We ran r²SCAN+rVV10 on orthorhombic Ba₂NSbSr in Cmcm and found that its density is 5.30 g/cm³, its energy above competing phases is 22 meV/atom and its cohesive energy is 3.92 eV/atom.
Experiment gives AgBr (Fm-3m) a formation enthalpy of -101 kJ/mol (298 K). When orthorhombic AgBr (silver bromide) in Cmcm is calculated with r²SCAN+rVV10, the energy of formation is -0.42 eV/atom.
We ran r²SCAN on orthorhombic CsLi₂Cl₃ (cesium lithium chloride) in Imm2 and found that its largest coupling of a longitudinal thickness vibration is 18.6 %, its largest longitudinal piezoelectric strain coefficient is 45.2 pC/N, its largest longitudinal piezoelectric stress coefficient is 0.58 C/m², its largest transverse coefficient e31,f of a clamped film is 0.48 C/m², its largest longitudinal piezoelectric voltage coefficient is 517.8 mV m/N and its largest harvesting figure e31,f²/ε is 3.1 GPa.
We ran r²SCAN+rVV10 on cubic Ra₂BeCl₆ (radium beryllium chloride) in Fm3̄m and found that its density is 5.10 g/cm³, its energy above competing phases is 76 meV/atom and its cohesive energy is 4.16 eV/atom.
We ran r²SCAN on orthorhombic K₂Au₃In intermetallic in Pmma and found that its density is 7.86 g/cm³, its energy above competing phases is -26 meV/atom, its cohesive energy is 2.79 eV/atom and its states at Fermi level is 0.11 per eV per atom.
As measured, GeNa2O3 (Cmc21) has a volume of 13.78 Å³/atom (diffraction). When orthorhombic GeNa₂O₃ in Ama2 is calculated with r²SCAN+rVV10, the volume is 16.7 Å³/atom.
We ran r²SCAN+rVV10 on rhombohedral Al₂B₂CaO₇ in R32 and found that its energy of formation is -3.08 eV/atom.
When GaSe (P-6m2) is measured, the hole mass is 1.1 m_e (epsilon (AB stacking), in the basal plane, 85 K, ARPES). We ran r²SCAN+rVV10 on 2H ε-GaSe and found that its hole mass in the heaviest direction is 1.62 mₑ, its holes' distance to the next band at their edge is 1.28 eV, its electrons' least distance to the next band, among the states near their edge is 0.06 eV, its holes' least distance to the next band, among the states near their edge is 1.08 eV and its mean hole mass within the layers is 1.62 mₑ.
When tetragonal RbNa₅As₂ (rubidium sodium arsenide) in P4/mmm (temperature: 300) is calculated with PET-OMAD, anharmonic (SCPH), at 300 K (on a structure that the potential relaxed and DFT didn't), the volume at 300 K by SCPH in a learned potential is 25.45 Å³ per atom.
When hexagonal TiMo₂AlC₂ (titanium molybdenum aluminum carbide) in P6₃/mmc is calculated with GGA-PBEsol, the density is 6.78 g/cm³ and the states at Fermi level is 0.48 per eV per atom.
Measurements on AgNbO3 (Pbcm) find an optical gap of 2.8 eV (roughly, at an unstated temperature, by optical absorption, on a polycrystal). When cubic perovskite AgNbO₃ is calculated with HSE, the theoretical least direct gap is 3.01 eV.
When TmScO3 in Pnma is calculated with r²SCAN, the energy of formation is -3.90 eV/atom.
We ran anisotropic Eliashberg theory in r²SCAN on tetragonal HfCuSi₂ (hafnium copper silicide) in P4/nmm and found that its superconducting temperature by anisotropic Eliashberg theory in r2SCAN is 0.3 K.
We ran GGA-PBEsol on trigonal BCsF₅Rb in P3m1 and found that its energy of formation is -2.91 eV/atom.
We ran r²SCAN on KZn4As3 in R-3m and found that its density is 5.00 g/cm³ and its cohesive energy is 2.30 eV/atom.
We ran HSE06, of the electrons alone, at long wavelengths on rhombohedral B₃Ba₂ClS₆ in R32 and found that its birefringence is 0.335 and its refractive index is 1.826.